First-principles data

- Sc2InN3 [C2/c]: HSE06 hybrid DFT computed VBM–CBM gap 2.51 eV
- KGeVCl$_6$ [P312]: DFT-LDA largest single-site spin moment (m$_{max}$) 1.829 μ_B
- ScMnSi, film, in (100) orientation,, with a thickness of about 8 Å, orientation given in the ordered crystal's own axes: r2SCAN meta-GGA magnetization M 1.11 Bohr magnetons per atom
- HfZrSbAs [P$\bar{3}$m1]: HSE06 hybrid DFT computed VBM–CBM gap 0.00 eV
- Zr$_2$Nb(001) surface [P4/nmm], 11.3 Å thin film: optB88-vdW (remark: doubtful: it includes the strain energy of another functional's geometry) surface energy γ 1.58 J/m²
- Cs$_2$Ni$_3$S$_4$(110) surface [Fmmm], 10.1 Å thin film: r2SCAN meta-GGA surface energy γ 0.77 J/m²
- SiO$_2$ [Cmc2$_1$], nitrogen dopant on an oxygen site (site 2 of 5), 1 of 16 replaced: DFT-LDA total spin magnetic moment of the cell 1 μ_B, largest single-site spin moment (m$_{max}$) 0.524 μ_B
- CdF$_2$ [P4$_2$/mnm]: WC computed VBM–CBM gap 2.71 eV [experimental value: CdF2 (Fm-3m): band gap = 7.8 eV (an indirect gap, at an unstated temperature)]